First-principles data

Nb4AlGa [Cmmm] / r2SCAN / reflectance (589 nm): 53.53 % / refractive index at a wavelength of 589 nm: 3.752 / k (589 nm): 3.117 / refractive index at a wavelength of 193 nm: 1.482 / k (193 nm): 2.568
tetragonal MnRh2Ga [I4/mmm] / r2SCAN / magnetic moment: 1.10 μ_B/atom
TiS [P-6m2], at 16 GPa / PBEsol / average volume per atom: 13.1 A^3/atom [measured: TiS (R-3m) at ambient pressure: volume 14.86 Å³/atom (diffraction)]
monoclinic benzene (C6H6) [P21/c] / r2SCAN+D3(BJ) / CBM effective mass: 1.42 m₀
cubic ZrZn2 [Fd-3m], using the ZrCo2 cell parameters / MS2 / calculated E_gap: 0.00 eV [measured: unstrained ZrZn2 (cubic Laves, MgCu2 type, Fd-3m): band gap 0 eV (a metal, no gap)]
tetragonal KBaTeF [P4/nmm] / HSE06 / D_calc: 4.311 g/cc / mean nearest-neighbour (NN) spacing: 3.051 Å / unit cell dimension a: 4.812 Å / c-axis length: 10.75 Å / average distance from the K site to its 8 nearest neighbors: 3.400 Å
orthorhombic Zn2PtO4 [Cmmm] / PBEsol / Voigt–Reuss–Hill shear modulus: 50.08 GPa / Young's modulus E in the Hill approximation: 132.6 GPa / Hill-averaged Poisson ratio: 0.324 / aggregate compressional wave velocity VP: 4.872 km s⁻¹ / S-wave velocity of the polycrystalline material: 2.487 km s⁻¹
NbNi3 [P63/mmc] / PET-OMat-S (machine-learned potential) / formation enthalpy: -0.27 eV/atom [measured: NbNi3 (δ): formation enthalpy -130 kJ/mol]
orthorhombic NbNiSi3 [Cmmm] / r2SCAN / unit cell dimension a: 3.826 Å / cell length b: 20.20 Å / c-axis length: 3.683 Å / D_calc: 5.503 g/cc / mean nearest-neighbour (NN) spacing: 2.276 Å / shortest bond length from Nb to its first coordination sphere: 2.714 Å
Na2TiN2 [P-3m1] / r2SCAN / average volume per atom: 15.0 A^3/atom
rhombohedral Ta3Mo4 [R3m] / EAM (force field) / bulk modulus B: 233 GPa
cubic CuSn3 [Pm-3m] / SCAN (remark: doubtful: it includes the strain energy of another functional's geometry) / formation enthalpy: 0.35 eV/atom
tetragonal K4WO5 [I4] / HSE06 / average volume per atom: 18.1 A^3/atom
triclinic C3H5NS2 [P-1] / rVV10 / harmonic mean of the directional hole effective masses: 1.260 m₀
hexagonal RhCo7 [P-6m2] / r2SCAN / magnetic moment: 1.68 μ_B/atom
zinc-blende InSb, (110) in-plane biaxial strain of -1.6% / LDA / average volume per atom: 33.0 A^3/atom [measured: unstrained InSb (F-43m): volume 33.98 Å³/atom (diffraction)]